Computed values

PET-OMAD-S (machine-learned potential) gives BiInO3 in Pna21 (-0.8% uniaxial strain along [010]) a V/N of 13.9 Å3/atom. Experimentally, unstrained BiInO3 (Pna21) has a volume of 13.99 Å³/atom (diffraction).